How well do first-principles methods describe Ho8CoIn3 (P63mc)?

Lattice constant c: calculated: PBE 6.983 Å | expt.: 6.903 Å (X-ray powder diffraction)
Lattice constant a: calculated: PBE 10.32 Å | expt.: 10.286 Å (X-ray powder diffraction)